DFT results

At the r²SCAN+rVV10 level, WNi3P5 (R3m) shows a volume of 13.5 Å³ per atom. At the r²SCAN+rVV10 level, NdAlBi2 (P6/mmm) shows a density of 8.53 g/cm³, an energy above competing phases of 53 meV/atom and a states at Fermi level of 0.25 per eV per atom. At the r²SCAN+rVV10 level, HgGeMoBr6 (P4/nmm) shows a computed band gap of 0.00 eV. According to DFT-r2SCAN, the (100) surface of Mn4GaGe (P4/nmm) has a surface energy of 1.40 J/m². At the DFT-r2SCAN level, NaAgCuAuS2 (C2/m) shows a density of 6.42 g/cm³, an energy above competing phases of 22 meV/atom and a cohesive energy of 3.35 eV/atom. At the DFT-r2SCAN level, Ru2WReO8 (Pnn2) shows a volume of 10.4 Å³ per atom. According to DFT-r2SCAN, ZrOS (P-62m) has a volume of 13.6 Å³ per atom. In the lab, ZrOS (P213) shows a volume of 15.40 Å³/atom (diffraction). According to the learned potential PET-MAD, at its own relaxed structure and not DFT's, SrLaMo (P-1) has a volume in a learned potential, at its own relaxed structure of 36.73 Å³ per atom, a formation energy in a learned potential, at its own relaxed structures of 0.079 eV per atom and an energy above rivals in a learned potential, at its own relaxed structures of 79 meV per atom. At the r²SCAN+U level, SrMn3O4 (P6_3mc) shows a density of 4.39 g/cm³ and an energy above competing phases of 62 meV/atom. According to spin-polarised G0W0 from HSE06 (with r²SCAN+U's spin-orbit coupling added), CuHgO2 (P2_1/c) (start: HSE06) has a band gap by G0W0 from HSE06 with spin-orbit coupling of 2.90 eV, a splitting of the conduction edge between the spins by G0W0 from HSE06 with spin-orbit coupling of 0.00 eV and a margin from the conduction edge up to the lowest empty d level by G0W0 from HSE06 with spin-orbit coupling of 0.46 eV. According to r²SCAN+rVV10, ZrO(C2O4) (P4/nmm) has a net magnetic moment of 0.00 μB per atom. At the DFT-r2SCAN level, LaYCrO6 (P1) shows a formation energy of -3.00 eV per atom. At the r²SCAN+U level, Ba2FeCrO5 (P-6m2) shows a volume of 15.9 Å³ per atom. At the r²SCAN+U level, La5Mo2O12 (C2) shows a bulk modulus of 136 GPa. According to AFQMC on cohesion (against r²SCAN), Li5BO4 (Pmmn) has a correction by AFQMC to the cohesive energy of 0.03 eV per atom. At the r²SCAN+U level, LiCuMg6O8 (Fm-3m) shows a largest atomic moment of 0.95 μB, a magnetisation of 0.00 T and a lead of parallel spins over the best other order of -24.4 meV per magnetic atom.